cubic ScHfRuCo in F4̄3m | DFT (PBEsol) | density of states within about 0.4 eV of the Fermi level: 0.475 states/eV per atom
trigonal AgCu₈In₃ in P3m1, indium-site germanium (Ge_In) (next to 3 Ag, 12 Cu and 1 In), 1 in 9 | HISS | density of states within about 0.4 eV of the Fermi level: 0.224 states/eV per atom
rhombohedral Fe₅Co₂Ni in R3m, iron-site aluminum (Al_Fe) (site 2 of 5), 1 in 20 | r²SCAN+rVV10 | density of states within about 0.4 eV of the Fermi level: 0.637 states/eV per atom | spin polarisation near the Fermi level: -54.41 % | net spin moment of the cell: 70.58 μB | largest spin moment on one atom: 3.013 μB
monoclinic Au₄Cu in C2/m | HSE03 | density of states within about 0.4 eV of the Fermi level: 0.239 states/eV per atom
orthorhombic Zr₅Ga₂Sb in Fmmm | DFT (PBEsol) | density of states within about 0.4 eV of the Fermi level: 1.111 states/eV per atom
rhombohedral Ba₄O₃ in R3̄m | vdW-DF2 | density of states within about 0.4 eV of the Fermi level: 0.500 states/eV per atom
monoclinic YIrO₅ in C2/c, oxygen-site sulfur (S_O) (site 1 of 3), 1 in 20 | DFT (PBEsol) | density of states within about 0.4 eV of the Fermi level: 0.622 states/eV per atom
tetragonal MgHf₄In₅ in P4/mmm, neutral oxygen interstitial (Oᵢ), 40-atom cell | DFT (r2SCAN) | density of states within about 0.4 eV of the Fermi level: 0.480 states/eV per atom
trigonal Ag₈Cu in P3̄m1, neutral antisite copper on the silver sublattice (Cu_Ag) (site 4 of 4), 36-atom cell | DFT (PBEsol) | density of states within about 0.4 eV of the Fermi level: 0.265 states/eV per atom
triclinic Ta₃Re₃S₁₁Cl in P1, middle pair | optB88-vdW | density of states within about 0.4 eV of the Fermi level: 0.287 states/eV per atom
Ag6GaAl in P4/mmm, Li substituting for Ag (next to 8 Ag and 4 Ga), 1 in 24 | DFT (PBEsol) | density of states within about 0.4 eV of the Fermi level: 0.292 states/eV per atom
cubic Fe₃Si in Fm3̄m | DFT (PBEsol) | density of states within about 0.4 eV of the Fermi level: 0.930 states/eV per atom | spin polarisation near the Fermi level: 20.69 % | largest spin moment on one atom: 2.482 μB; vs measured: ordered moment = 1.35 μB (DO3 ordered, for Fe, polarized neutron diffraction)
tetragonal RuFeIr₆ in P4/mmm, iron-site cobalt (Co_Fe), 1 in 4 | DFT (PBEsol) (remark: doubtful) | density of states within about 0.4 eV of the Fermi level: 0.984 states/eV per atom | spin polarisation near the Fermi level: 0.09 % | net spin moment of the cell: 3.781 μB | largest spin moment on one atom: 2.373 μB
hexagonal Zr₃TiWSi₃ in P6̄c2, zirconium-site hafnium (Hf_Zr), 1 in 12 | DFT (PBEsol) | density of states within about 0.4 eV of the Fermi level: 0.601 states/eV per atom
triclinic Hf₄AlGaS in P1̄ | SCAN+rVV10 | density of states within about 0.4 eV of the Fermi level: 0.577 states/eV per atom
rhombohedral Cu₄Al₃ in R3m | rMGGAC (remark: doubtful) | density of states within about 0.4 eV of the Fermi level: 0.244 states/eV per atom